## rhombohedral MnN [No. 160]
HSE results
maximum local moment m_max: 3.31 Bohr magnetons
net magnetization: 0.00 T
energy by which FM order is favored over the best competing order: -58 meV per magnetic atom
expt.: MnN (theta-MnN, tetragonally distorted NaCl type, I4/mmm): ordered moment 3.3 μB (for Mn, 300 K, neutron powder diffraction)

## trigonal KAsTeO6 [No. 149]
r²SCAN results
volume per atom: 14.7 Å^3/atom

## rhombohedral Nd6IrO12 [No. 148]
r²SCAN results
volume per atom: 15.2 Å^3/atom

## cubic Mg3MnRh4 [No. 229]
r²SCAN results
density: 7.78 g cm⁻³
decomposition energy (negative if stable): -4 meV per atom
E_coh: 4.24 eV atom⁻¹
N(E_F): 0.46 per eV per atom